{"formula": "Mg₂InCr₃S₈", "sg": "R3̄m, no. 166", "case": "Cr-site vanadium, 1 of 6 replaced", "xc": "HSE", "remark": "not the ground state", "theoretical widest band gap in the vicinity of the Fermi level [eV]": 1.822, "theoretical E_gap (HOMO-LUMO) [eV]": 1.822, "cell spin magnetic moment [μ_B]": 17, "largest single-site spin moment (m_max) [μ_B]": 2.994}
{"formula": "tetragonal barium titanate", "sg": "P4mm, no. 99", "case": "Ti-site Hf (Hf_Ti), 1 of 8 replaced", "xc": "HSE", "theoretical widest band gap in the vicinity of the Fermi level [eV]": 3.481, "theoretical E_gap (HOMO-LUMO) [eV]": 3.481, "experimental value": "BaTiO3 (P4mm): band gap 3.3 eV (n-type)"}
{"formula": "MoGa₃", "sg": "P4₂/mnm, no. 136", "case": "neutral Ga antisite on the Mo site (Ga_Mo), 32-atom host supercell", "xc": "HSE", "theoretical widest band gap in the vicinity of the Fermi level [eV]": 0.288, "theoretical E_gap (HOMO-LUMO) [eV]": 0.000}
{"formula": "Cs₃CdBr₅", "sg": "I4/mcm, no. 140", "xc": "HSE06+SOC", "theoretical widest band gap in the vicinity of the Fermi level [eV]": 4.203, "theoretical E_gap (HOMO-LUMO) [eV]": 4.203}
{"formula": "SiN2", "sg": "Pa-3", "xc": "RS-DDH", "theoretical widest band gap in the vicinity of the Fermi level [eV]": 7.051, "theoretical E_gap (HOMO-LUMO) [eV]": 7.051}
{"formula": "Au4FBr3", "sg": "Cmm2", "case": "Zn substituting for Au (next to 2 Br), 1 in 16", "xc": "rVV10", "theoretical widest band gap in the vicinity of the Fermi level [eV]": 0.694, "theoretical E_gap (HOMO-LUMO) [eV]": 0.000}
{"formula": "CsGdZnTe₃", "sg": "Cmcm, no. 63", "case": "Te-site P (P_Te) (4-fold site), 1 of 18 replaced", "xc": "GGA-PBEsol", "theoretical widest band gap in the vicinity of the Fermi level [eV]": 0.688, "theoretical E_gap (HOMO-LUMO) [eV]": 0.000, "experimental value": "CsGdZnTe3 (Cmcm): optical gap 2.13 eV (at an unstated temperature, by optical absorption, on a single crystal)"}
{"formula": "Bi3InSb2Te9", "case": "neutral Te vacancy (site 2 of 9) in a sheet, 30-atom cell", "xc": "HSE", "theoretical widest band gap in the vicinity of the Fermi level [eV]": 0.691, "theoretical E_gap (HOMO-LUMO) [eV]": 0.269}
{"formula": "ordered AlAs₀.₄Sb₀.₆", "sg": "Cm, no. 8", "case": "As-site Se (Se_As) (site 1 of 2), 1 of 6 replaced", "xc": "LDA", "theoretical widest band gap in the vicinity of the Fermi level [eV]": 1.049, "theoretical E_gap (HOMO-LUMO) [eV]": 0.000}
{"formula": "SrSb₂Se₄", "sg": "Fdd2, no. 43", "xc": "HSE", "theoretical widest band gap in the vicinity of the Fermi level [eV]": 1.843, "theoretical E_gap (HOMO-LUMO) [eV]": 1.843}
{"formula": "magnesium boron nitride", "sg": "P4/mmm, no. 123", "case": "Mg-site Sr (Sr_Mg) (4-fold site), 1 of 12 replaced", "xc": "HSE", "theoretical widest band gap in the vicinity of the Fermi level [eV]": 0.416, "theoretical E_gap (HOMO-LUMO) [eV]": 0.416}
{"formula": "SnHgSe₂", "sg": "R3m, no. 160", "case": "neutral Sn antisite on the Hg site (Sn_Hg), 28-atom host supercell", "xc": "r2SCAN+D3(BJ)", "theoretical widest band gap in the vicinity of the Fermi level [eV]": 0.708, "theoretical E_gap (HOMO-LUMO) [eV]": 0.708}
{"formula": "SnTiO₃", "sg": "Pm, no. 6", "xc": "r²SCAN", "theoretical widest band gap in the vicinity of the Fermi level [eV]": 1.222, "theoretical E_gap (HOMO-LUMO) [eV]": 1.222, "experimental value": "SnTiO3 (R-3): band gap 1.82 eV (powder, diffuse reflectance)"}
{"formula": "Mg₂CuGaS₄", "sg": "I4̄2m, no. 121", "case": "S-site As (As_S), 1 of 16 replaced", "xc": "HISS", "remark": "doubtful: the cell isn't fully relaxed", "theoretical widest band gap in the vicinity of the Fermi level [eV]": 1.497, "theoretical E_gap (HOMO-LUMO) [eV]": 0.991, "cell spin magnetic moment [μ_B]": 1, "largest single-site spin moment (m_max) [μ_B]": 0.289}
{"formula": "ordered In₂.₅Ga₀.₅F₄", "sg": "I4̄, no. 82", "case": "neutral Ga antisite on the In site (Ga_In) (8-fold site), 28-atom host supercell", "xc": "TM", "theoretical widest band gap in the vicinity of the Fermi level [eV]": 2.228, "theoretical E_gap (HOMO-LUMO) [eV]": 2.228}
{"formula": "NaBi2TaO6", "sg": "R3", "xc": "r2SCAN+rVV10", "theoretical widest band gap in the vicinity of the Fermi level [eV]": 3.542, "theoretical E_gap (HOMO-LUMO) [eV]": 3.542}
{"formula": "Ga₃Al₄P₇", "sg": "R3, no. 146", "case": "neutral missing P atom (V_P) (next to 2 Al and 2 Ga), 28-atom host supercell", "xc": "r²SCAN", "theoretical widest band gap in the vicinity of the Fermi level [eV]": 1.073, "theoretical E_gap (HOMO-LUMO) [eV]": 0.307}
{"formula": "AgVF₆", "sg": "R3̄, no. 148", "xc": "r2SCAN+D3(BJ)-ATM", "theoretical widest band gap in the vicinity of the Fermi level [eV]": 1.187, "theoretical E_gap (HOMO-LUMO) [eV]": 1.187}
{"formula": "zinc titanium nitride", "sg": "I4̄2d, no. 122", "case": "N-site P (P_N), 1 of 16 replaced", "xc": "GGA-PBEsol", "theoretical widest band gap in the vicinity of the Fermi level [eV]": 1.067, "theoretical E_gap (HOMO-LUMO) [eV]": 1.067}
{"formula": "beta-gallium(III) selenide", "sg": "Cc, no. 9", "case": "Ga-site In (In_Ga) (site 2 of 2), 1 of 12 replaced", "xc": "CAM-B3LYP", "theoretical widest band gap in the vicinity of the Fermi level [eV]": 4.572, "theoretical E_gap (HOMO-LUMO) [eV]": 4.572, "experimental value": "undoped Ga2Se3 (β, Cc): band gap 1.96 eV (300 K, indirect, electroabsorption)"}
{"formula": "Y4HfZrO10", "sg": "P-1", "case": "Cl substituting for O (site 4 of 5), 1 in 20", "xc": "r2SCAN+D3(BJ)-ATM", "theoretical widest band gap in the vicinity of the Fermi level [eV]": 4.537, "theoretical E_gap (HOMO-LUMO) [eV]": 0.000}
{"formula": "SrCaMnSe3", "sg": "Cmcm", "case": "I substituting for Se (6-fold site), 1 in 18", "xc": "HSE", "remark": "not the ground state", "theoretical widest band gap in the vicinity of the Fermi level [eV]": 1.890, "theoretical E_gap (HOMO-LUMO) [eV]": 0.082, "cell spin magnetic moment [μ_B]": 29, "largest single-site spin moment (m_max) [μ_B]": 4.436}
{"formula": "Ga8AsSb7", "sg": "Amm2", "case": "neutral Ga vacancy (site 2 of 5), 32-atom cell", "xc": "HSE", "theoretical widest band gap in the vicinity of the Fermi level [eV]": 0.420, "theoretical E_gap (HOMO-LUMO) [eV]": 0.000}
{"formula": "Rb₃LaCl₆", "sg": "R3̄, no. 148", "case": "neutral missing Rb atom (V_Rb) (site 1 of 2), 30-atom host supercell", "xc": "HSE", "theoretical widest band gap in the vicinity of the Fermi level [eV]": 6.276, "theoretical E_gap (HOMO-LUMO) [eV]": 0.146, "cell spin magnetic moment [μ_B]": 1, "largest single-site spin moment (m_max) [μ_B]": 0.120}